Simulation summary

Hf3S3SeTe2 (P31m) was studied in r²SCAN+D3(BJ)-ATM, where its heat of formation equals -1.52 eV atom⁻¹. HfTiSe4 (#10) was studied in r2SCAN (remark: doubtful: it includes the strain energy of another functional's geometry), where its heat of formation equals -1.41 eV atom⁻¹. La2InS4Cl (#12) was studied in r2SCAN, where its heat of formation equals -2.00 eV atom⁻¹. Within r2SCAN, Ga4BAs5 (#160) is found to have a heat of formation of -0.26 eV atom⁻¹. BeTe (#136) was studied in PBEsol, where its heat of formation equals -0.28 eV atom⁻¹. CaIr2C2 (#70) was studied in r2SCAN, where its heat of formation equals 0.05 eV atom⁻¹. BaAsF (Cmcm) was studied in SG4, where its heat of formation equals -2.31 eV atom⁻¹. Within PBEsol, La3C (#166) is found to have a heat of formation of -0.01 eV atom⁻¹. Within r2SCAN, Zn2Si2PAs3 (#5) is found to have a heat of formation of -0.31 eV atom⁻¹. Within PBEsol, YTi2Rh3 (#123) is found to have a heat of formation of -0.76 eV atom⁻¹. LaNiBN (#129) was studied in HSE06 (remark: doubtful: it includes the strain energy of another functional's geometry), where its heat of formation equals -0.99 eV atom⁻¹. CrMoRu (#74) was studied in MACE-MPA-0 (machine-learned potential), where its heat of formation equals 0.24 eV atom⁻¹. Within HSE06, KNa2BiBr6 (#146) is found to have a heat of formation of -1.44 eV atom⁻¹. IrGe (P213) was studied in rMS-RPBEl, where its heat of formation equals -0.19 eV atom⁻¹. When IrGe (Pnma) is measured, the formation enthalpy is -66.2 kJ/mol (by direct synthesis calorimetry). Within PBEsol, TiPdAu2 (Pmmn) is found to have a heat of formation of -0.51 eV atom⁻¹. Within MS1, La2OSeF2 (#166) (remark: doubtful: it includes the strain energy of another functional's geometry) is found to have a heat of formation of -3.55 eV atom⁻¹. Within MACE-MPA-0 (machine-learned potential), A15 V3Al is found to have a heat of formation of -0.15 eV atom⁻¹. Within HSE06, Au2Cu2SnBi (#107) is found to have a heat of formation of -0.05 eV atom⁻¹. Ni5Pb (R32) was studied in SevenNet-0 (machine-learned potential), where its heat of formation equals 0.15 eV atom⁻¹. Within PBEsol, K2PdF3Cl (#38) is found to have a heat of formation of -1.98 eV atom⁻¹. Within HSE06, Nb3N (#167) is found to have a heat of formation of -0.72 eV atom⁻¹. SrLiZn2Ga (Imm2) was studied in HSE06, where its heat of formation equals -0.19 eV atom⁻¹. Within optB86b-vdW, Zr3TiTa4Si4 (#38) (remark: doubtful: it includes the strain energy of another functional's geometry) is found to have a heat of formation of -0.65 eV atom⁻¹. Within r2SCAN, RuCoNiAl3 (P3m1) is found to have a heat of formation of -0.66 eV atom⁻¹.